Calculated properties

Pb2TiSnO6 (I4mm), +0.8% biaxial strain in the (001) plane by r2SCAN => average volume per atom 13.2 A^3/atom
Pb2HfSnO6 (P4mm) by r2SCAN => hole effective mass (harmonic mean over directions) 0.901 m_0
vacancy-ordered double perovskite Cs₂PtCl₆ (Fm-3m), (001) biaxial strain, ε = -0.75% by WC (remark: doubtful) => hole effective mass (harmonic mean over directions) 3.257 m_0
orthorhombic FeMnNi (Fmm2), uniaxial strain ε = +2% along [100] by PBE => first-shell Fe bond distance (max.) 2.519 Å, mean lateral strain ε_lat -0.638 %
Hf3Si3N8 (R3) by PBEsol => conduction-band effective mass 1.05 m_0
hexagonal MoTaS₄ (P-6m2) by r2SCAN+D3(BJ) => elastic constant C33 56.23 GPa, elastic constant C44 11.81 GPa, isotropic Poisson ratio (VRH) 0.252
monoclinic InGaO₃ (Cm), uniaxial strain ε = +2% along [010] by PBEsol => hole effective mass (harmonic mean over directions) 1.971 m_0, energy relative to the unstrained structure 3.048 meV per atom, longitudinal stress in uniaxial tension (+) or compression (−) 4.051 GPa
zinc-blende CuO, external pressure of 1 GPa by LDA => density 6.228 g/cm^3, average distance from each atom to its closest neighbor 1.903 Å, closest interatomic contact involving copper 1.903 Å [measured: CuO (monoclinic, C2/c) at ambient pressure: density = 6.4 g/cm³ (298 K)]
monoclinic GaSc₅N₆ (Cm) by PET-MAD-S 1.6 (machine-learned potential) => bulk modulus B 151 GPa
rock-salt HfC (Fm-3m) by optB88-vdW => isotropic Poisson ratio (VRH) 0.196, longitudinal sound velocity v_l (polycrystalline) 6.245 km s⁻¹, transverse wave speed c_T in a polycrystalline solid 3.842 km s⁻¹, Θ_D (elastic) 543.1 K [measured: Poisson's ratio = 0.18 (298 K), Debye temperature = 549 K (calorimetric, per gram-atom of alloy, low-temperature heat capacity)]
monoclinic PbGeO₂ (Cm), at the lattice parameters of SnGeO₂ by rev-vdW-DF2 (remark: doubtful) => hole effective mass (harmonic mean over directions) 2.056 m_0
Ni2AgCu3 (Pm), +2.4% biaxial strain in the (001) plane, other dimensions held by PBEsol => DOS within ~0.2 eV of E_F 0.665 states/eV per atom, energy relative to the unstrained structure 15.44 meV per atom, ⟨σ_∥⟩ (tension positive) 8.447 GPa
NbP (P-6m2) by r2SCAN => average volume per atom 16.0 A^3/atom
GaSc2BN4 (P3m1) by PET-OMAD-S (machine-learned potential) => average volume per atom 11.4 A^3/atom
orthorhombic ordered Si₁.₅Ge₀.₅C (Imm2) by PBEsol => cell length a 3.132 Å, length of lattice vector b 10.28 Å, cell length c 4.855 Å, density 3.844 g/cm^3, average distance from each atom to its closest neighbor 1.988 Å
ZrNiSi4 (R-3m) by MACE-MPA-0 (machine-learned potential) => formation energy per atom -0.38 eV atom⁻¹
monoclinic ordered CuMnAs₀.₅Sb₀.₅ (P2₁/m), uniaxial strain ε = -1.5% along [100] by SevenNet-0 (machine-learned potential) => average volume per atom 15.9 A^3/atom
hexagonal CsFeGeO₄ (P6₃) by r2SCAN => max. atomic spin moment m_s 4.030 μB
orthorhombic MnFe₃Pt₂Ni₂ (Pmmm) by PET-OMat-S (machine-learned potential) => bulk modulus B 126 GPa
rhombohedral Mg₂TiSiO₆ (R3) by rigid-ion Morse (force field) => lowest zone-center optical phonon frequency (negative if imaginary) 200.5 cm⁻¹
trigonal TiNb₂CN₂ (P-3m1) by PET-OMat-S (machine-learned potential) => modulus of rigidity (Hill average) 136.7 GPa, Young's modulus (Voigt–Reuss–Hill average) 350.3 GPa, elastic constant C11 447.0 GPa, elastic constant C12 163.8 GPa, elastic constant C13 194.6 GPa, elastic constant C33 407.2 GPa
cubic perovskite LaAlO₃ by PBEsol => conduction-band effective mass 0.53 m_0
trigonal TaW₂MoSe₈ (P3m1), (0001)-plane biaxial strain: -3.6%, cell clamped out of plane by GFN1-xTB (tight binding) => DOS within ~0.4 eV of E_F 0.316 states/eV per atom, energy relative to the unstrained structure 29.38 meV per atom, ⟨σ_∥⟩ (tension positive) -7.104 GPa
rock-salt BaS (Fm-3m) by r2SCAN => average volume per atom 33.2 A^3/atom [measured: volume = 32.58 Å³/atom (diffraction)]